Y₃CuSi₂Al₃ [P6̄2m, hexagonal] was studied in DFT (r2SCAN), where its V/N equals 19.2 Å^3/atom.
Cd2Hg2ZnSe5 [R3m] (+2.4% biaxial strain in the (10-10) plane) was studied in Stillinger-Weber (force field), where its E(ε) − E(0) equals 9.022 meV per atom and its average in-plane stress (σ_xx + σ_yy)/2 (tensile > 0) equals 2.219 GPa.
NiCu4 [I4/m] was studied in DFT (LDA), where its V/N equals 10.6 Å^3/atom.
Within DFT (r2SCAN), NaMg₂AlS₄ [I4̄2m, tetragonal] (remark: doubtful) is found to have a m_h* (harmonic average over directions) of 1.899 mₑ.
Within DFT (r2SCAN), HgIn4As4S [R3m] (remark: without LO-TO splitting) is found to have a highest optical phonon frequency at Γ of 308 1/cm.
VCuN [P4/nmm, tetragonal] (at 12 GPa) was studied in hybrid DFT (HSE06), where its calculated band gap equals 0.00 eV.
Within hybrid DFT (HSE06), Ta₃AuZn₂ [P4/mmm, tetragonal] (remark: without LO-TO splitting) is found to have a highest optical phonon frequency at Γ of 232 1/cm.
Within hybrid DFT (HSE06), La₃In₂Ga [P3̄m1, trigonal] (+1.5% uniaxial strain along [11-20]) is found to have a V/N of 29.8 Å^3/atom.
Sn3Ge3Se2Te4 [Cm] (at 6 GPa) was studied in PBE0, where its calculated smallest valence-to-conduction band gap at the same k-point equals 0.564 eV.
Within DFT-PBEsol, TiSi₃O₈ [P2/m, monoclinic] (remark: without LO-TO splitting) is found to have a highest optical phonon frequency at Γ of 927 1/cm.
Within DFT-PBEsol, TiNbP₂ [P3̄m1, trigonal] (on the lattice of TiWP2) (remark: without LO-TO splitting) is found to have a highest optical phonon frequency at Γ of 425 1/cm.
Within PET-MAD-S 1.6 (machine-learned potential), YNbO₄ [I4₁/amd, tetragonal] is found to have a G_Hill of 45.45 GPa, an E_VRH of 122.3 GPa, an elastic constant C11 of 232.7 GPa, an elastic constant C12 of 70.46 GPa, an elastic constant C13 of 78.22 GPa and an elastic constant C33 of 268.9 GPa.
ZnAl2Se4 [P-42m] (+1.5% uniaxial strain along [110]) was studied in hybrid DFT (HSE06), where its V/N equals 24.2 Å^3/atom. In experiments on unstrained ZnAl2Se4 (I-4), the volume is 23.58 Å³/atom (diffraction).
Sc₂GaN₃ [C2/m, monoclinic] (on the lattice of Sc2InN3) was studied in DFT-PBEsol, where its average nearest-neighbor distance ⟨d_NN⟩ equals 2.211 Å and its average distance from the Ga site to its 6 nearest neighbors equals 2.241 Å.
Within LDA+U, zircon-type ScVO4 [I41/amd] is found to have a calculated smallest valence-to-conduction band gap at the same k-point of 2.776 eV. In experiments on it, the optical gap is 3.49 eV (77 K, lowest band of the luminescence excitation spectrum).
Within hybrid DFT (HSE06), Ta₂CrFe [Fm3̄m, cubic] (+3% biaxial strain in the (001) plane, other dimensions held) (remark: without LO-TO splitting) is found to have a highest optical phonon frequency at Γ of 307 1/cm.